First-principles data

When Hf3Fe2Si3 [No. 63] is calculated with r2SCAN+rVV10, the bulk modulus K is 162 GPa.
When CrVO4-type TiPO4 is calculated with r2SCAN+U, the bulk modulus K is 106 GPa. Experimentally, it has a bulk modulus of 72 GPa (single crystal, room-temperature X-ray diffraction under pressure).
When Ga4O2(BO4)(BO3) [Pmn21] is calculated with r2SCAN, the bulk modulus K is 141 GPa.
We ran r2SCAN on Bi2In3O8 [No. 12] and found that its bulk modulus K is 123 GPa.
When TiV2Si6 [No. 21] is calculated with r2SCAN, the bulk modulus K is 175 GPa.
We ran r2SCAN on Na3Pt4Ge4 [I-43m] and found that its bulk modulus K is 97 GPa.
We ran r2SCAN on Sc3V2Si3 [P63/mcm] and found that its bulk modulus K is 101 GPa.
When LiSc3Se4 [No. 139] is calculated with r2SCAN+rVV10, the bulk modulus K is 78 GPa.
We ran r2SCAN on Nb2MoB2 [No. 127] and found that its bulk modulus K is 274 GPa.
When Ca2MnPd7P3 [No. 119] is calculated with r2SCAN, the bulk modulus K is 128 GPa.
When Hf2ZrAlN [No. 63] is calculated with r2SCAN, the bulk modulus K is 158 GPa.
We ran r2SCAN on Hf3Fe8Al [No. 160] and found that its bulk modulus K is 156 GPa.
We ran r2SCAN on Cs2SrI4 [No. 139] and found that its bulk modulus K is 11 GPa.
We ran r2SCAN on Y2GaGe [No. 11] and found that its bulk modulus K is 80 GPa.
When K2AsH [No. 63] is calculated with r2SCAN, the bulk modulus K is 14 GPa.
When Tl2HgSiTe4 [No. 121] is calculated with r2SCAN, the bulk modulus K is 24 GPa.
When Tm7Ta8VC16 [No. 2] is calculated with r2SCAN, the bulk modulus K is 230 GPa.
When Sc5Si6 [Cmmm] is calculated with r2SCAN, the bulk modulus K is 106 GPa.
We ran r2SCAN+rVV10 on Cd4Te3Se [No. 25] and found that its bulk modulus K is 45 GPa.
We ran r2SCAN on SrPbSiO4 [P212121] and found that its bulk modulus K is 72 GPa.
We ran r2SCAN+rVV10 on Zn3Cr3O8 [No. 166] and found that its bulk modulus K is 199 GPa.
We ran r2SCAN on Sc3Hf2Sb3 [No. 193] and found that its bulk modulus K is 96 GPa.
When LiCaSnN [No. 107] is calculated with r2SCAN+rVV10, the bulk modulus K is 64 GPa.
We ran r2SCAN on ScZr2N3 [No. 12] and found that its bulk modulus K is 247 GPa.
When SrNiAl4 [No. 51] is calculated with r2SCAN, the bulk modulus K is 59 GPa.
When LaIn2Bi [No. 123] is calculated with PBEsol, the bulk modulus K is 56 GPa.
When YCuIn [No. 189] is calculated with r2SCAN+rVV10, the bulk modulus K is 86 GPa.
When Ce2NiN3 [No. 71] is calculated with r2SCAN, the bulk modulus K is 195 GPa.
We ran r2SCAN on CaLaCrVO6 [No. 7] and found that its bulk modulus K is 192 GPa.
We ran r2SCAN on YCuGa2 [Cmmm] and found that its bulk modulus K is 95 GPa.
We ran r2SCAN+rVV10 on YTaC2 [No. 166] and found that its bulk modulus K is 225 GPa.
When TiNb3O6 [No. 148] is calculated with r2SCAN+U, the bulk modulus K is 164 GPa.